Computed values

Compound, Symmetry, System, Theory, Atomic volume [Å³ per atom], expt.
orthorhombic Ba2Ga4InMgZn2, #21, -, r²SCAN, 24, -
orthorhombic MoTi, #38, -, BEEF-vdW, 16, -
cubic CoPt3, #221, -, TM, 14, volume = 14.06 Å³/atom (diffraction)
K6Hg3O, C2/m, -, optPBE-vdW, 38, -
Pd4S, P-421c, +1% uniaxial strain along [110], PBEsol, 14, -
monoclinic CdHgS4Zn2, #8, P = 4 GPa, SevenNet-0 (machine-learned potential), 22, -
tetragonal Co2GeLi, #139, -, OFR2, 11, Co2GeLi (Fm-3m): volume = 11.41 Å³/atom (diffraction)
hexagonal AgCuGa2O4, #187, "biaxial ε_∥ = -3.6%, (0001) plane", PET-OMat-S (machine-learned potential), 11, -